Calculated properties

LiIBr₂ in P6₃/mmc was studied in rev-vdW-DF2, where its cell volume per atom equals 30.9 Å³ per atom.

Within PBEsol, WAlO4 in C2/m (-0.5% biaxial strain in the (010) plane) is found to have a cell volume per atom of 9.8 Å³ per atom. Experiment gives unstrained WAlO4 (C2/m) a volume of 9.78 Å³/atom (diffraction).

Y4C2SSe in P-6m2 was studied in HSE06, where its cell volume per atom equals 19.6 Å³ per atom.

K2HgSnSe4 in I-42m (-1.5% biaxial strain in the (001) plane) was studied in r2SCANh, where its cell volume per atom equals 28.2 Å³ per atom. In the lab, unstrained K2HgSnSe4 (I-42m) shows a volume of 28.27 Å³/atom (diffraction).

monoclinic Sr$_5$MgSe$_4$S$_2$ in C2/m was studied in PET-MAD-S 1.6 (machine-learned potential), where its cell volume per atom equals 28.1 Å³ per atom.

Within PBEsol, body-centered cubic V (uniaxially strained by -0.75% along [111]) is found to have a cell volume per atom of 12.9 Å³ per atom. Measurements on unstrained V (Im-3m) find a volume of 13.85 Å³/atom (diffraction).

Al5AsSb4 in R3m (at 1.5 GPa) was studied in PET-MAD-S 1.6 (machine-learned potential), where its cell volume per atom equals 27.4 Å³ per atom.

Within SevenNet-0 (machine-learned potential), cubic CoSn$_2$ in Fm$\bar{3}$m is found to have a cell volume per atom of 20.2 Å³ per atom. When CoSn2 (I4/mcm) is measured, the volume is 18.42 Å³/atom (diffraction).

cubic MgHfAg$_2$ in Fm$\bar{3}$m was studied in HSE06, where its cell volume per atom equals 18.7 Å³ per atom.

Ga5NP3As in Imm2 was studied in LDA, where its cell volume per atom equals 18.2 Å³ per atom.

BaZnO2 in Cmcm (at 8 GPa) was studied in B3LYP, where its cell volume per atom equals 15.0 Å³ per atom. In experiments on BaZnO2 (P3121) at ambient pressure, the volume is 16.84 Å³/atom (diffraction).

orthorhombic Cd$_3$Zn$_2$Se$_2$S$_2$Te in Imm2 was studied in PBEsol, where its cell volume per atom equals 25.3 Å³ per atom.